Simulation summary

crystal	space group	theory	result	experimental value
CaGeO3 wollastonite	-	r2SCANh	formation energy -2.54 eV per atom	formation enthalpy -1280 kJ/mol (298 K, thermochemical tables)
YGaN2	Pmma	r2SCAN meta-GGA	volume 14.1 Å³ per atom	-
Ti2NbSn	Fm-3m	DFT (PBEsol)	density 7.37 g/cm³; energy above competing phases 65 meV/atom; states at Fermi level 0.82 per eV per atom	-
(011) Hf3AlN surface	Cmcm	r2SCAN meta-GGA	work function 3.76 eV	-
AgCdInSe3	Cm	r2SCAN meta-GGA	electron-phonon coupling λ with 0.1 holes per atom in r2SCAN 0.21; logarithmic mean energy of the phonons that couple with 0.1 holes per atom in r2SCAN 6.1 meV; superconducting temperature by anisotropic theory with 0.1 holes per atom in r2SCAN 0.0 K; superconducting temperature with 0.1 holes per atom in r2SCAN 0.0 K	-
Zr2N	P4_2/mnm	r2SCAN meta-GGA	formation energy -1.38 eV per atom	-
Gd3CuO6	Amm2	r2SCAN+U	formation energy -2.98 eV per atom	-
MgGa2S4	I-4	r2SCAN+rVV10	volume 21.8 Å³ per atom	MgGa2S4 (C2/c): volume 20.81 Å³/atom (diffraction)